Task: estimate the r2SCAN-L result for ZrHfN (space group #65).
Answer: heat of formation -1.33 eV atom⁻¹

Q: What does HSE12 give for ZnGa4P4S (space group R3m)?
A: The calculated minimum vertical band gap is 2.689 eV.

Q: What does HSE06 hybrid DFT give for Be4CdTe5 (space group I-4m2) (-0.8% uniaxial strain along [001])?
A: The minimum optical phonon frequency ω_min at the Γ point (imaginary modes negative) is 42.48 cm-1.

In the lab, CuGaS2 (I-42d) shows a volume of 18.72 Å³/atom (diffraction).
Task: estimate the DFT (PBEsol) result for chalcopyrite CuGaS2 (space group I-42d).
Answer: average volume per atom 18.3 Å³/atom

Q: What does r2SCAN50 give for Ag₂SiSe₃ (space group #14) (-3.6% uniaxial strain along [010])?
A: The calculated band gap is 4.36 eV.

Q: What does r2SCAN meta-GGA give for In₃Al₃P₅Bi (space group #156)?
A: The mass per unit volume is 4.437 g/cc, the mean nearest-neighbour distance is 2.477 Å, the unit-cell parameter a is 4.082 Å, the cell length c is 20.47 Å and the ⟨d⟩ from the Bi site to its 4 NNs is 2.776 Å.

Task: estimate the PET-OMat-S (machine-learned potential) result for Co3PtSi4 (space group R3).
Answer: minimum optical phonon frequency ω_min at the Γ point (imaginary modes negative) 99.38 cm-1

Q: What does r2SCAN meta-GGA give for YTeF (space group P63mc)?
A: The minimum optical phonon frequency ω_min at the Γ point (imaginary modes negative) is 30.84 cm-1, the orientationally averaged electronic relative permittivity ε_r,∞ is 5.892 and the isotropically averaged refractive index n(λ → ∞) is 2.427.